Calculated properties

Formula; Symmetry; expt.; Theory; Remark; Cell volume per atom [A^3/atom]
BiSbSe2Te; R3m, #160; -; r²SCAN+D3(BJ); -; 29.8
Sc3RuGa2Al2Zn; Amm2, #38; -; r²SCAN+SOC; -; 17.5
Sr4RhPt; C2/c, #15; -; SevenNet-l3i5 (machine-learned potential); -; 33.5
Hf3CoGa3; C2/m, #12; -; r2SCAN; -; 17.1
H2Cd2O3; P-3m1; -; r²SCAN+D3(BJ); -; 10.9
NaAg2Tl3S6; C2/m, #12; -; PBEsol; -; 20.5
Au4Ag2Li2Cd; C2/m, #12; -; HISS; -; 17.2
Cu2HgSnSeS3; Cm; -; SOGGA; -; 21.4
KOsF6; R-3m, #166; KOsF6 (R-3): volume = 15.14 Å³/atom (diffraction); mBEEF; -; 15.2
HfTi2Fe3Ir3Ga3; Imm2, #44; -; HSE06; -; 13.6
Zn3SeTe2; P63mc, #186; -; PET-OMat-S (machine-learned potential); -; 27.6
ZrTi2Nb2N5; I4mm, #107; -; r2SCAN; -; 10.6
Ti3MoPt; Cmcm; -; PBEsol; -; 15.2
Ir4PtAl5; P4/mmm, #123; -; PET-OMAD-S (machine-learned potential); doubtful: it relaxed to a cell whose proportions differ from the given one's by over 8%; 13.5
Ca4CoNiO6; C2/m, #12; -; PBEsol; -; 12.0
BaSrGe4Sb4; P2/m; -; N12; -; 28.2
Sc2SbAsO6; Pm, #6; -; PBEsol; -; 14.4
Mg2ZnSi; Amm2, #38; -; r2SCAN; -; 18.7
SrCd6Zn3Ag; P-6m2; -; r2SCAN; -; 21.4
MnRuBi3P; Pm, #6; -; MACE-MPA-0 (machine-learned potential); not the ground state; 23.1
HfV3C4; R-3m, #166; -; MACE-MPA-0 (machine-learned potential); -; 9.9
HgZnTe2; I-42d, #122; -; PET-OMat-S (machine-learned potential); -; 33.0
TaTi2NbAl4; I4/mmm, #139; -; PBEsol; -; 16.1
LiIn2BiS2; I-4m2, #119; -; r2SCAN; -; 27.3
WCo4Al; P-3m1, #164; -; EAM (force field); -; 13.1
ScHf3Pt2; Pmc21; -; PET-OMat-S (machine-learned potential); -; 20.5
MgHfO3; R-3, #148; -; SCAN; -; 11.2
SrIn2O4; Fd-3m, #227; SrIn2O4 (Pnma): volume = 13.10 Å³/atom (diffraction); MACE-MPA-0 (machine-learned potential); -; 15.8
BaSrO2; Cmmm, #65; -; optPBE-vdW; -; 25.4
TaRu3; R-3m, #166; -; r²SCAN+SOC; -; 14.5
CaV2Ga4; I4/mmm, #139; -; PBEsol; -; 15.9
Ruddlesden-Popper Sr2SnO4; I4/mmm, #139; -; HSE06; -; 14.8